First-principles data

An ultrathin sheet of MoReS3Se (uniaxially strained by +1.5% along a shortest lattice vector) was studied in GGA-PBE, where its density of states within about 0.2 eV of the Fermi level equals 0.520 states/eV per atom.

Within rSCAN, intermetallic CoCu3 in P-6m2 is found to have a density of states within about 0.2 eV of the Fermi level of 0.494 states/eV per atom, a mean Fermi velocity of 5.539 10⁵ m/s, a spin polarisation near the Fermi level of -37.95 % and a largest spin moment on one atom of 1.925 μB.

Within PBE+D3, intermetallic Cu2AuAg in Pmm2 (under biaxial strain of -0.5% in the (001) plane) is found to have a density of states within about 0.2 eV of the Fermi level of 0.280 states/eV per atom.

Within PBE+SOC, A7 antimony (1.5 GPa) (remark: doubtful) is found to have a density of states within about 0.2 eV of the Fermi level of 0.103 states/eV per atom.

ordered HfW0.5Mo0.5N2 in P4mm (fixed Hf2ZrMoN4 cell) was studied in GGA-PBE, where its density of states within about 0.2 eV of the Fermi level equals 0.529 states/eV per atom.

Within r²SCAN, Ta2WCN2 in Pm (+3.6% strain along [001], no Poisson relaxation) is found to have a density of states within about 0.2 eV of the Fermi level of 0.140 states/eV per atom and a uniaxial stress, positive in tension of 18.31 GPa.

Within GGA-PBE, CuTlO2 in R-3m (remark: doubtful) is found to have a density of states within about 0.2 eV of the Fermi level of 0.335 states/eV per atom.

Ti2S3Se in P3m1 was studied in r2SCAN+rVV10 (remark: doubtful), where its density of states within about 0.2 eV of the Fermi level equals 0.189 states/eV per atom.

Within GGA-PBEsol, a sheet of WTiSe4 is found to have a density of states within about 0.2 eV of the Fermi level of 0.526 states/eV per atom.

the copper bismuth sulfide CuBiS2 in P3m1 (2 GPa) was studied in GGA-PBEsol, where its density of states within about 0.2 eV of the Fermi level equals 0.563 states/eV per atom and its mean Fermi velocity equals 4.068 10⁵ m/s.

Within PBE+SOC, intermetallic TlBi2 in P6/mmm is found to have a density of states within about 0.2 eV of the Fermi level of 0.517 states/eV per atom and a mean Fermi velocity of 8.632 10⁵ m/s.

Within TPSS, MoSi in P213 is found to have a density of states within about 0.2 eV of the Fermi level of 0.666 states/eV per atom.

Within LAK, Sn5Ge3 in P-43m is found to have a density of states within about 0.2 eV of the Fermi level of 0.011 states/eV per atom.

Within GGA-PBE, the tantalum tungsten telluride TaWTe8 in P422 is found to have a density of states within about 0.2 eV of the Fermi level of 0.374 states/eV per atom.

Within PBE+D3(BJ), MoReS2Se2 in P-6m2 is found to have a density of states within about 0.2 eV of the Fermi level of 0.384 states/eV per atom.

Within GGA-PBE, CsCl-type rhodium aluminide is found to have a density of states within about 0.2 eV of the Fermi level of 0.287 states/eV per atom, a mean Fermi velocity of 5.495 10⁵ m/s, a shear modulus (Hill average) of 91.33 GPa, a Young's modulus (Hill average) of 237.2 GPa, an elastic constant C11 of 289.8 GPa and an elastic constant C12 of 149.5 GPa.

hcp nickel was studied in RPBE, where its density of states within about 0.2 eV of the Fermi level equals 2.115 states/eV per atom, its spin polarisation near the Fermi level equals -83.68 % and its largest spin moment on one atom equals 0.642 μB. Experimentally, Ni (Fm-3m) has an ordered moment of 0.6 μB (for Ni, reduced to saturation at 0 K).

molybdenum was studied in GGA-PBEsol, where its density of states within about 0.2 eV of the Fermi level equals 0.622 states/eV per atom, its mean Fermi velocity equals 8.042 10⁵ m/s, its shear modulus (Hill average) equals 128.7 GPa, its Young's modulus (Hill average) equals 334.7 GPa, its elastic constant C11 equals 497.1 GPa and its elastic constant C12 equals 171.3 GPa. As measured, Mo (Im-3m) has a shear modulus of 122 GPa (298 K), a Young's modulus of 320 GPa (bcc, 293 K), a C11 of 465 GPa (bcc, single crystal) and a C12 of 172 GPa (bcc, single crystal, 300 K, adiabatic).

Within WC, Sc4Te2Se in R-3m is found to have a density of states within about 0.2 eV of the Fermi level of 0.984 states/eV per atom.

Within GGA-PBEsol, intermetallic RhNiCuAl3 in P4mm is found to have a density of states within about 0.2 eV of the Fermi level of 0.307 states/eV per atom.

the zirconium rhenium sulfide ZrReS4 in P-6m2 was studied in SCAN, where its density of states within about 0.2 eV of the Fermi level equals 0.476 states/eV per atom.

intermetallic FeMn3Zn4 in P4/mmm (under biaxial strain of +3% in the (001) plane) was studied in GGA-PBEsol, where its density of states within about 0.2 eV of the Fermi level equals 0.601 states/eV per atom, its spin polarisation near the Fermi level equals -41.19 %, its largest spin moment on one atom equals 2.778 μB, its energy relative to the unstrained cell equals 6.593 meV/atom and its mean in-plane stress, positive in tension equals 2.851 GPa.

Within r²SCAN, Hf4CN3 in Cmmm (under biaxial strain of +0.5% in the (001) plane) is found to have a density of states within about 0.2 eV of the Fermi level of 0.263 states/eV per atom.

Within GGA-PBE, ordered Ba0.5Ca0.5GaBi in P2/m (under uniaxial strain of +1.2% in the [100] direction) is found to have a density of states within about 0.2 eV of the Fermi level of 0.356 states/eV per atom.

Pd3CoSe2Te2 in P3m1 (+1.2% biaxial strain in the (0001) plane) was studied in GGA-PBE (remark: doubtful), where its density of states within about 0.2 eV of the Fermi level equals 0.746 states/eV per atom.

Within optB88-vdW, the indium tantalum selenide InTaSe4 in P-6m2 (2 GPa) is found to have a density of states within about 0.2 eV of the Fermi level of 0.828 states/eV per atom.

Within GGA-PBE, intermetallic TiWNi4 in F-43m is found to have a density of states within about 0.2 eV of the Fermi level of 1.321 states/eV per atom, a spin polarisation near the Fermi level of 5.82 % and a largest spin moment on one atom of 0.483 μB.

intermetallic Fe3Co3Ni2 in Pmmm (6 GPa) was studied in r²SCAN, where its density of states within about 0.2 eV of the Fermi level equals 0.712 states/eV per atom, its spin polarisation near the Fermi level equals -62.77 % and its largest spin moment on one atom equals 2.813 μB.

CrVO4 in Cmmm (-3% uniaxial strain along [001]) was studied in GGA-PBEsol, where its density of states within about 0.2 eV of the Fermi level equals 0.407 states/eV per atom, its spin polarisation near the Fermi level equals 85.72 % and its largest spin moment on one atom equals 2.165 μB. Experiment gives unstrained CrVO4 (Cmcm) an ordered moment of 2.1 μB (for Cr, 4.2 K).

InAlNSb in P3m1 was studied in PBE+D3(BJ), where its density of states within about 0.2 eV of the Fermi level equals 0.221 states/eV per atom.

Within PBE+SOC, RuMoN2 in R-3m (at 6 GPa) is found to have a density of states within about 0.2 eV of the Fermi level of 0.700 states/eV per atom and a mean Fermi velocity of 4.476 10⁵ m/s.

Ti3Ir3GeSi2 in P-62m was studied in RPBE, where its density of states within about 0.2 eV of the Fermi level equals 0.658 states/eV per atom.